{"formula": "monoclinic Cu2GeS3", "sg": "Cc", "case": "+1.5% biaxial strain in the (001) plane", "xc": "PBEsol", "remark": "doubtful: the gap is so narrow that the bands may be crossed or inverted", "calculated E_g^dir [eV]": 0.036, "measured": "unstrained Cu2GeS3 (Cc): band gap 1.59 eV (exciton photoluminescence)"}
{"formula": "CsZn4P3", "sg": "P4/mmm, #123", "xc": "PBEsol", "remark": "doubtful: the gap is so narrow that the bands may be crossed or inverted", "calculated E_g^dir [eV]": 0.025}
{"formula": "HfPtSi", "sg": "F-43m, #216", "case": "+2% uniaxial strain parallel to [001]", "xc": "PBE0", "calculated E_g^dir [eV]": 3.615}
{"formula": "barium monoxide", "sg": "P6_3mc, #186", "xc": "CAM-B3LYP", "calculated E_g^dir [eV]": 6.701, "measured": "BaO (NaCl type, Fm-3m): smallest direct gap 3.98 eV (single crystal, 2 K, direct gap at X point)"}
{"formula": "Cs3Br2Cl", "sg": "Cmcm, #63", "xc": "LDA", "calculated E_g^dir [eV]": 3.957}
{"formula": "Rb4Li2BiSb", "sg": "Amm2", "case": "-1.5% uniaxial strain along [001]", "xc": "mTASK", "calculated E_g^dir [eV]": 2.989}
{"formula": "ordered AgBr0.2I0.8", "sg": "I4/mmm, #139", "case": "+2% biaxial strain in (110), no Poisson relaxation", "xc": "HSE06", "calculated E_g^dir [eV]": 3.259}
{"formula": "Sc2InYN4", "sg": "P2/m, #10", "xc": "DSH", "calculated E_g^dir [eV]": 1.983}
{"formula": "Pb2HgSn2S5", "sg": "R-3m, #166", "xc": "r²SCAN+SOC", "calculated E_g^dir [eV]": 0.264}
{"formula": "Rb2AgInF6", "sg": "Fm-3m, #225", "xc": "HSE06", "calculated E_g^dir [eV]": 3.902}
{"formula": "Hg3Zn3Se4Te2", "sg": "Cm", "case": "at 2 GPa", "xc": "HSE06", "calculated E_g^dir [eV]": 0.865}
{"formula": "La2Sc2InN5", "sg": "R3m, #160", "case": "using the Y2Sc2InN5 cell parameters", "xc": "HSE06", "calculated E_g^dir [eV]": 1.135}
{"formula": "Sc2SSeTe", "sg": "P2_1/m, #11", "xc": "HSE06+D3(BJ)", "calculated E_g^dir [eV]": 1.437, "m_h* (harmonic average over directions) [m_0]": 0.371}
{"formula": "AgLi2PS4", "sg": "I-42m, #121", "case": "+4.5% shear, axes [100] and [001]", "xc": "HSE06", "calculated E_g^dir [eV]": 3.782, "E_strain [meV per atom]": 2.484, "tangential stress [GPa]": 0.887}
{"formula": "CaAlPO", "sg": "P6_3mc, #186", "case": "using the CaAlAsO cell parameters", "xc": "N12-SX", "calculated E_g^dir [eV]": 3.934}
{"formula": "CaO3", "sg": "Aea2", "xc": "r2SCAN", "calculated E_g^dir [eV]": 2.899}